Computed values

Ba2KNb3O9 [P-3m1, #164] / r2SCAN / formation energy from the elements: -3.0 eV atom⁻¹
CaSc2Te4 [C2/m, #12] / r2SCAN+rVV10 / formation energy from the elements: -1.6 eV atom⁻¹
As2Ni5O12 [C2/m, #12] / r2SCAN / formation energy from the elements: -1.1 eV atom⁻¹
BaSrInSbO6 [F-43m] / r2SCAN / formation energy from the elements: -2.4 eV atom⁻¹
Zr5Ga3 [P63/mcm] / r2SCAN / formation energy from the elements: -0.6 eV atom⁻¹
CdGaSbTe [Pmn2_1, #31] / r2SCAN / formation energy from the elements: -0.4 eV atom⁻¹
scheelite-type AgO4Tc / HSE06 / formation energy from the elements: -1.0 eV atom⁻¹
TmV3O9 [C2/c] / r2SCAN+U / formation energy from the elements: -2.7 eV atom⁻¹
AuPd2Zr2 [Cmcm, #63] / r2SCAN / formation energy from the elements: -0.7 eV atom⁻¹
Zn2Te3O8 [C2/c] / HSE06 / formation energy from the elements: -1.2 eV atom⁻¹; vs experimental value: formation enthalpy -1722 kJ/mol (powder, 298.15 K, acid-solution calorimetry in 5 N HCl)
3R-MoSe2 [R3m] / r2SCAN+rVV10 / formation energy from the elements: -0.8 eV atom⁻¹; vs experimental value: MoSe2 (P63/mmc): formation enthalpy -234.4 kJ/mol (298 K, fluorine combustion calorimetry)
Rb2Se4Te [C2/m, #12] / r2SCAN / formation energy from the elements: -0.7 eV atom⁻¹